Simulation summary

DFT-PBE gives ordered Zr₀.₃₇₅Ti₀.₆₂₅Si [Pmm2, no. 25] (at 2 GPa) a lattice constant a of 3.704 Å, a lattice constant b of 7.547 Å, a lattice constant c of 9.087 Å, a density of 4.822 g/cm³, a mean distance to the nearest neighbour of 2.645 Å and a shortest distance from Si to its first shell of neighbours of 2.593 Å.
PBE+D3(BJ) predicts that HfSeTe [P2/m] (+2.4% uniaxial strain along [100]) has a lattice constant a of 6.590 Å, a lattice constant b of 3.784 Å, a lattice constant c of 6.539 Å, a density of 7.848 g/cm³, a mean distance to the nearest neighbour of 2.736 Å and a shortest distance from Te to its first shell of neighbours of 2.870 Å.
DFT-r2SCAN predicts that Zr₆CN₃ [R3, no. 146] (uniaxially strained by +0.75% along [0001]) has a lattice constant a of 5.665 Å, a lattice constant c of 15.95 Å, a density of 6.759 g/cm³, a mean distance to the nearest neighbour of 2.279 Å, a shortest distance from C to its first shell of neighbours of 2.292 Å and a longest distance from C to its first shell of neighbours of 2.330 Å.
PBE+U gives Na₂FeSe₂O₈ [C2/c, no. 15] a lattice constant a of 10.56 Å, a lattice constant b of 8.526 Å, a lattice constant c of 9.507 Å and a β of the conventional cell of 118.9 °.
DFT-PBEsol gives Lu2Pt8GaSb [R3m] (at 20 GPa) a lattice constant a of 5.141 Å, a lattice constant c of 25.26 Å, a density of 18.11 g/cm³, a mean distance to the nearest neighbour of 2.679 Å, a shortest distance from Ga to its first shell of neighbours of 2.826 Å and a longest distance from Ga to its first shell of neighbours of 2.826 Å.
DFT-r2SCAN gives brannerite-type zinc metavanadate [C2/m, no. 12] (under biaxial strain of -2.4% in the (001) plane) a lattice constant a of 9.034 Å, a lattice constant b of 3.413 Å, a lattice constant c of 6.770 Å, a density of 4.458 g/cm³, a mean distance to the nearest neighbour of 1.739 Å and a shortest distance from Zn to its first shell of neighbours of 1.976 Å. In experiments on ZnV2O6 (C2/m), a = 9.245, b = 3.528, c = 6.573 Å (powder XRD, on the paper's own axes). In experiments on unstrained ZnV2O6 (C2), the density is 4.38 g/cm³ (single crystal, X-ray density).
DFT-PBE gives Nb6Fe8Zn15 [Fm-3m] a lattice constant a of 11.94 Å.
rev-vdW-DF2 predicts that SnPbSeTe [Pmn2₁, no. 31] (at 6 GPa) has a lattice constant a of 4.318 Å, a lattice constant b of 11.56 Å, a lattice constant c of 4.332 Å, a density of 8.176 g/cm³, a mean distance to the nearest neighbour of 2.875 Å and a shortest distance from Sn to its first shell of neighbours of 2.713 Å.
PBE+U gives ErGd₂Ni₃Ga₈ [Immm, no. 71] a lattice constant a of 4.191 Å, a lattice constant b of 9.694 Å and a lattice constant c of 12.04 Å.
DFT-r2SCAN gives Nb₂Ti₆Si₇Ge [Pmmm, no. 47] (at 2 GPa) a lattice constant a of 3.591 Å, a lattice constant b of 4.356 Å, a lattice constant c of 15.12 Å, a density of 5.213 g/cm³, a mean distance to the nearest neighbour of 2.592 Å and a shortest distance from Si to its first shell of neighbours of 2.550 Å.
DFT-PBEsol gives WMo₂N₃ [P6₃/mmc, no. 194] a lattice constant a of 2.833 Å, a lattice constant c of 17.02 Å, a density of 11.73 g/cm³, a mean distance to the nearest neighbour of 2.159 Å, a shortest distance from W to its first shell of neighbours of 2.161 Å and a longest distance from W to its first shell of neighbours of 2.161 Å.
DFT-PBE gives YFe₃ [R-3m, no. 166] (under biaxial strain of -2.4% in the (0001) plane) a lattice constant a of 4.968 Å, a lattice constant c of 24.65 Å, a density of 7.274 g/cm³, a mean distance to the nearest neighbour of 2.564 Å, a shortest distance from Fe to its first shell of neighbours of 2.445 Å and a longest distance from Fe to its first shell of neighbours of 2.548 Å. Experiment gives unstrained YFe3 (PuNi3 type, R-3m) a = 5.133, c = 24.6 Å.
DFT-PBEsol predicts that PbSiC₂ [P-4m2, no. 115] has a lattice constant a of 3.363 Å, a lattice constant c of 4.851 Å, a density of 7.849 g/cm³ and a mean distance to the nearest neighbour of 2.009 Å.
DFT-PBE gives Cd7S6Se [R3m] (-1.5% biaxial strain in the (0001) plane) a lattice constant a of 4.157 Å, a lattice constant c of 73.34 Å, a density of 4.803 g/cm³, a mean distance to the nearest neighbour of 2.564 Å, a shortest distance from Cd to its first shell of neighbours of 2.554 Å and a longest distance from Cd to its first shell of neighbours of 2.670 Å.
DFT-r2SCAN gives Heusler Cu₂CoSn (remark: doubtful) a lattice constant a of 6.022 Å and a mean distance to the nearest neighbour of 2.608 Å. In experiments on Cu2CoSn (Fm-3m), a = 5.98 Å (Cu2AlMn type (L21)).
DFT-PBE predicts that LaTiO₂S [P4/mmm, no. 123] has a lattice constant a of 4.001 Å, a lattice constant c of 4.800 Å, a density of 5.422 g/cm³ and a mean distance to the nearest neighbour of 2.246 Å.